Computed values

When SrCO3 (R3m) (-2.25% biaxial strain in the (11-20) plane, other dimensions held) is calculated with DD-r2SCANH, the computed minimum direct band gap is 8.616 eV.

When monoclinic As₂BiScSe₄Te₂ (Cm) is calculated with rVV10, the formation energy from the elements is -0.5 eV/atom.

When monoclinic Mg₅SSe₂Te₃Zn (Pm) is calculated with DFT (PBEsol), the static dielectric constant κ is 9.

When VPd2Au (P4/mmm) is calculated with HSE06 hybrid DFT (remark: without LO-TO splitting), the highest Γ-point phonon frequency is 265 1/cm.

We ran r2SCAN meta-GGA on SiGe (P63mc) (+1% biaxial strain in the (10-10) plane, other dimensions held) (remark: without LO-TO splitting) and found that its highest Γ-point phonon frequency is 407 1/cm. Measurements on Si0.5Ge0.5 (diamond-type random alloy, Fd-3m) find a highest zone-centre phonon of 490 cm⁻¹ (film, 300 K, Raman scattering).

When IF3 (Cmc21) (at 1 GPa) is calculated with DFT-LDA, the V/N is 15 Å³/atom.

We ran r2SCAN meta-GGA on orthorhombic AgCoInPd (Pmmm) (with the lattice vectors of PtPdAgIn) and found that its DOS within ~0.2 eV of EF is 0.394 states/eV per atom, its Fermi-surface average of vF is 5.891 10⁵ m/s, its spin polarization around the Fermi energy is -8.53 % and its largest single-site spin moment (m_max) is 1.957 μB.

When tetragonal Cl₄LiMgRb (I4mm) is calculated with r2SCAN meta-GGA, the crystallographic density Dx is 2.243 g/cc, the mean NN distance is 2.463 angstrom, the cell length a is 4.750 angstrom, the unit cell dimension c is 16.97 angstrom and the ⟨dNN⟩ (Li site, 9-fold coordination) is 3.485 angstrom.

We ran PET-MAD-S 1.6 (machine-learned potential) on trigonal CMoNTi (P3̄m1) and found that its Voigt–Reuss–Hill shear modulus is 171.1 GPa, its isotropic Young's modulus in the Voigt–Reuss–Hill (VRH) scheme is 418.5 GPa, its C11 is 482.4 GPa, its C12 is 139.9 GPa, its C13 is 122.9 GPa and its C33 is 528.7 GPa.

When rhombohedral Ca₂N₄SeSr₆ (R3m) (+0.8% (0001) biaxial strain) is calculated with PET-MAD-S 1.6 (machine-learned potential), the V/N is 27 Å³/atom.

We ran DFT (PBEsol) on rhombohedral AsAuSr₂ (R3̄m) and found that its Voigt–Reuss–Hill shear modulus is 15.49 GPa, its isotropic Young's modulus in the Voigt–Reuss–Hill (VRH) scheme is 39.65 GPa, its total-energy difference E − E_Fm3̄m is 97.05 meV per atom, its νH is 0.280, its longitudinal sound speed in the polycrystalline material is 2.905 km/s and its isotropic aggregate VS is 1.605 km/s.

When tetragonal Al₂InLi₃S₆ (I4̄) (with the lattice vectors of Li₃InAl₂Se₆) is calculated with DFT (PBEsol), the static dielectric constant κ is 9.